Computed values

AgCu2Sn (Pm, monoclinic) by r2SCAN => near-Fermi-level density of states (DOS, window half-width ≈ 0.2 eV) 0.235 states/eV per atom
HfTeSe (P3m1, trigonal) by MACE-MPA-0 (machine-learned potential) (remark: doubtful: it includes the strain energy of another functional's geometry) => formation energy from the elements -1.09 eV/atom
Ge2BiSbTe5 (P1, triclinic), P1 ordering, 56% unlike pairs by HSE06 => calculated band gap 0.45 eV
rocksalt BN by PBE0@PBE => calculated lowest direct band-gap energy E_dir 7.931 eV [experimental value: BN (hexagonal (layered), P63/mmc): smallest direct gap 6.42 eV (film, 300 K, photocurrent excitation spectroscopy)]
MgGe2Sn3O6 (P4mm, tetragonal) by rev-vdW-DF2 => formation energy from the elements -1.52 eV/atom
TiSnS2Se2 (P3m1, trigonal) by PBE (remark: doubtful: it includes the strain energy of another functional's geometry) => formation energy from the elements -0.71 eV/atom
Mg2CdZnO4 (Pm, monoclinic), (001) in-plane biaxial strain of +0.8% by MACE-MPA-0 (machine-learned potential) => E_strain 0.748 meV atom⁻¹, average in-plane normal stress (+ tensile, − compressive) 1.124 GPa
NbMo7N8 (P3m1), -3% uniaxial strain along [0001] by SevenNet-l3i5 (machine-learned potential) => E_strain 11.62 meV atom⁻¹, axial stress under uniaxial loading (tensile positive) -11.30 GPa
Mn3CoCu2Al6 (P4/mmm, tetragonal), at p = 20 GPa by LDA => near-Fermi-level density of states (DOS, window half-width ≈ 0.4 eV) 0.575 states/eV per atom, spin polarization ratio near the Fermi energy -43.68 %, maximum spin magnetic moment on a single atom 1.606 μB
Cd3SiO5 (P4/nmm), +0.5% biaxial strain in the (001) plane by PBEsol => electron effective mass m* 0.24 mₑ
TiNbV2N4 (P3m1, trigonal), (0001) in-plane biaxial strain of -3% by WC => near-Fermi-level density of states (DOS, window half-width ≈ 0.2 eV) 0.467 states/eV per atom
AgGaSSe, sheet, on the lattice of InGaSSe by LDA => near-Fermi-level density of states (DOS, window half-width ≈ 0.2 eV) 0.616 states/eV per atom
ZrW2TiSi4 (Pm, monoclinic), (001) in-plane biaxial strain of +1.5% by WC => calculated band gap 0.00 eV
SnSi4 (Cm), +1% biaxial strain in the (010) plane by GFN1-xTB (tight binding) => E_strain 2.295 meV atom⁻¹, average in-plane normal stress (+ tensile, − compressive) 1.535 GPa
Ti2CN (R-3m, rhombohedral) by PET-OMat-S (machine-learned potential) => cell volume per atom 9.9 A^3/atom
NbGeO4 (Cmmm, orthorhombic) by r2SCAN => near-Fermi-level density of states (DOS, window half-width ≈ 0.2 eV) 0.223 states/eV per atom
Rh by PBEsol => bulk elastic modulus 292 GPa [experimental value: bulk modulus 271 GPa (fcc)]
WNb2Mo3Co7 (R3m, rhombohedral) by PBEsol => cell volume per atom 12.6 A^3/atom
CdZnP2S6 (C2, monoclinic), (001) in-plane biaxial strain of +1% by PBE+D3(BJ) => calculated lowest direct band-gap energy E_dir 2.344 eV
Fe3C (Pnma, orthorhombic), (001) in-plane biaxial strain of -2.4% by PBEsol => distance from Fe to its farthest first-shell neighbor 1.966 Å, strain perpendicular to the (001) plane 2.679 %
Bi2S3, ultrathin sheet, in-plane strain: +1.2%, biaxial by HSE06@PBE => electron affinity χ 5.23 eV
AgGaO2 (R3m, rhombohedral) by rev-vdW-DF2 => crystal density 6.410 g/cc, average nearest-neighbour interatomic distance 1.949 Å, cell length a 3.170 Å, c lattice constant 18.71 Å, average distance from the Ag site to its 3 nearest neighbors 2.296 Å
ZnHgSeTe (R3m, rhombohedral) by SevenNet-0 (machine-learned potential) => lowest zone-center optical phonon frequency (negative if imaginary) 19.77 cm-1
YScO3 (P3m1), on the lattice of InScO3 by PBEsol => lowest zone-center optical phonon frequency (negative if imaginary) 154.0 cm-1, mean high-frequency relative permittivity 4.800
alpha-WO3 (P4/nmm, tetragonal), (001) in-plane biaxial strain of +1.6% by r2SCAN => E_strain 10.38 meV atom⁻¹, average in-plane normal stress (+ tensile, − compressive) 7.717 GPa
cubic BaTiO3, (001) in-plane biaxial strain of -1.5% by PBE => E_strain 6.229 meV atom⁻¹, average in-plane normal stress (+ tensile, − compressive) -5.000 GPa
HfZrTiN3 (C2/m, monoclinic) by r2SCAN => cell length a 12.00 Å, b-axis length 3.096 Å, c lattice constant 7.553 Å, crystal density 8.978 g/cc, average nearest-neighbour interatomic distance 2.195 Å, conventional unit-cell parameter β 108.5 deg
BaReO3 (P63/mmc, hexagonal) by rev-vdW-DF2 (remark: doubtful: it includes the strain energy of another functional's geometry) => formation energy from the elements -2.07 eV/atom
GeWO5 (Pmma, orthorhombic), +0.5% axial strain in the [100] direction by PBE => cell volume per atom 11.2 A^3/atom
InBPAs (P3m1, trigonal), (10-10) in-plane biaxial strain of +1.6% by LDA => near-Fermi-level density of states (DOS, window half-width ≈ 0.2 eV) 0.104 states/eV per atom, E_strain 5.614 meV atom⁻¹, average in-plane normal stress (+ tensile, − compressive) 3.146 GPa
MnFe2Ni9 (Cmmm, orthorhombic) by PET-OMat-S (machine-learned potential) => cell volume per atom 11.1 A^3/atom
PbZrO3 (Amm2) by PBE => cell volume per atom 15.0 A^3/atom [experimental value: volume 14.36 Å³/atom (diffraction)]